Compound, Symmetry, Functional, Cell parameter a [angstrom], b [angstrom], c-axis lattice parameter [angstrom], experiment
orthorhombic Ba3Dy2P4S16, "Pbcn, No. 60", vdW-DF2, 19.723, 10.552, 12.989, "a = 19.112, b = 10.265, c = 12.602 Å (293 K, diffraction, on the paper's own axes)"